Li3Pt [Fm-3m] | r²SCAN+SOC | volume per atom 13.7 Å3/atom
rhombohedral MgPbSeTe [R3m] | PET-OMat-S (machine-learned potential) | volume per atom 28.1 Å3/atom
monoclinic PdPtGeSi [Pm], uniaxially strained by +2.4% along [100] | DFT (PBEsol) | volume per atom 15.5 Å3/atom
trigonal HfPbCSe [P3m1] | DFT-LDA | volume per atom 21.5 Å3/atom
MoReS2Se2 [P-6m2] | r²SCAN+D3(BJ) | volume per atom 18.7 Å3/atom
rhombohedral Sb [R-3m] | optB86b-vdW | volume per atom 31.0 Å3/atom [lab value: volume 29.99 Å³/atom (78 K, diffraction)]
trigonal AlY4InN6 [P3m1] | DFT (PBEsol) | volume per atom 16.1 Å3/atom
LaCo2As2 [I4/mmm] | DFT-LDA | volume per atom 16.3 Å3/atom [lab value: volume 17.21 Å³/atom (298 K, diffraction)]
AgI [Fm-3m] | DFT (PBE) | volume per atom 29.1 Å3/atom [lab value: AgI (P6mm): volume 34.45 Å³/atom (diffraction)]
cubic In2Se [Pn-3m] | DFT-LDA | volume per atom 45.2 Å3/atom
tetragonal TaAlSr2O6 [P4/mmm], under biaxial strain of +2% in the (001) plane | DFT (PBEsol) | volume per atom 12.3 Å3/atom
TaSi3C2Ge2 [Pm] | DFT (PBEsol) | volume per atom 15.4 Å3/atom